Formula	Symmetry	System	experiment	Theory	Computed band-gap energy [eV]
Ba2MnGa2O6	R-3m	-	-	DFT-HSE06	0.59
GdLa2O4Cl	P4/mmm, No. 123	-	-	HSE12s	3.77
Au2Sn3Pb	P42/mcm, No. 132	-	-	DFT-PBEsol	0.00
NiAl2	C2/m, No. 12	+1.5% biaxial strain in the (100) plane, other dimensions held	-	rSCAN	0.00
Y8S3	R-3m, No. 166	-	-	N12	0.00
GdAgOS	P4/nmm	on the lattice of GdAgOSe	-	DFT-HSE06	1.99
CaLa2TiO6	R-3	-	-	DFT (LDA)	3.20
CaZrPb2O6	F-43m, No. 216	-	-	HSEsol+SOC	3.77
SrY2S3	Immm, No. 71	-	-	DFT-HSE06	0.00
CdGeTeO6	P-31m, No. 162	-0.5% biaxial strain in the (0001) plane	-	rev-vdW-DF2	0.00
Zr5C4O	Immm, No. 71	-	-	DFT-r2SCAN	0.00
WMo2Se4Te2	P-6m2, No. 187	-	-	rev-vdW-DF2	0.60
LaBiFe2O6	Pmn21, No. 31	-	LaBiFe2O6 (orthorhombic perovskite, Pnma): band gap = 2.17 eV (ceramic, UV-Vis-NIR diffuse reflectance)	DFT-HSE06	2.01
LiNbO3-type ZnPbO3	-	-	-	DFT-HSE06	1.31
HgGe2SnS4	Cmmm	-	-	DFT-HSE06	0.00
YLuAl2O6	P-3m1, No. 164	-1% uniaxial strain along [1-100]	-	vdW-DF-C09	3.57